Computed values

According to r2SCAN, Th2O3Te [P4/nmm] has a net magnetic moment of 0.0 μB per atom.

At the PBEsol, from the optical spectrum level, Sr2Mg14Ga3 [R-3m] (wavelength: 350, thickness: 10) shows a plasma energy of the free electrons of 3.56 eV.

At the linear response in PBEsol level, LiLuTl2 [Fm-3m] shows an electron-phonon coupling λ of 0.26.

According to r2SCAN, Ba2Zn3As2O2 [I4/mmm] has a formation energy of -1.5 eV per atom.

At the r2SCAN+rVV10 level, BiSeBr [Pnma] shows a volume of 30 Å³ per atom.

At the HSE06 level, Lu2CBr2 [R-3m] shows a calculated least direct gap of 1.82 eV.

At the r2SCAN level, rock-salt ThC shows a resistivity at 300 K of a square wire 8 nm wide in r2SCAN of 76.7 μΩ cm.

At the HSE06+D3 level, BiOBr [Cmcm] shows a volume of 22 Å³ per atom. In experiments on BiOBr (P4/nmm), the volume is 20.64 Å³/atom (diffraction).

According to r2SCAN, AgTl3Bi [Amm2] has a volume of 28 Å³ per atom.

According to r2SCAN, Na3Hg6Sn4F23 [P1] has a volume of 17 Å³ per atom.

At the r2SCAN, of the electrons alone, at long wavelengths level, CsWAsO6 [P312] shows a refractive index of 1.862 and a birefringence of 0.361.

At the r2SCAN level, TiMoH4 [P4/mmm] shows a calculated band gap of 0.0 eV.